First-principles data

formula & space group & case & theory & remark & mean atomic volume [Å3/atom] & lab value \\
\hline
tetragonal As$_{4}$Ga$_{3}$In$_{2}$Sb & I-4m2, no. 119 & -1% uniaxial strain along [100] & PBEsol & - & 25.8 & - \\
V5Ir & Cmmm & +1.5% biaxial strain in the (100) plane & PBEsol & - & 13.3 & - \\
Y2C electride & R-3m & -0.75% biaxial strain in the (10-10) plane & BEEF-vdW & - & 22.7 & unstrained Y2C (R-3m): volume 22.71 Å³/atom (diffraction) \\
CsPb2F5 & I4/mmm & - & r²SCAN+rVV10 & - & 18.6 & - \\
Sc4NiPt2Au & R-3m & - & PBEsol & - & 17.3 & - \\
wurtzite HgS & P6$_{3}$mc, no. 186 & - & r²SCAN+D3(BJ) & - & 25.8 & HgS (F-43m): volume 25.05 Å³/atom (diffraction) \\
cubic Ac$_{2}$FeNaO$_{6}$ & Fm-3m, no. 225 & - & BEEF-vdW & not the ground state & 13.0 & - \\
Mg2RuH6 & Fm-3m & - & PBEsol & - & 7.9 & - \\